| formula | symmetry | case | functional | result | lab value |
|---|---|---|---|---|---|
| austenitic Ni2MnGa | - | +1.5% axial strain in the [111] direction | SevenNet-0 (machine-learned potential) | volume per atom 12.2 Å³/atom | - |
| caesium bismuth bromide perovskite | - | - | PET-MAD-S 1.6 (machine-learned potential) | volume per atom 39.6 Å³/atom | volume = 38.79 Å³/atom (diffraction) |
| Cd3SnS2Te2 | P4/mmm | - | PBEsol | N(E) within ~0.2 eV of EF 0.188 states/eV per atom | - |
| Ti3W3Ir2 intermetallic | Pmm2, orthorhombic | -2.4% isotropic strain within the (001) plane | MACE-MPA-0 (machine-learned potential) | strain energy Es 29.17 meV/atom; mean biaxial stress (tension positive) -13.53 GPa | - |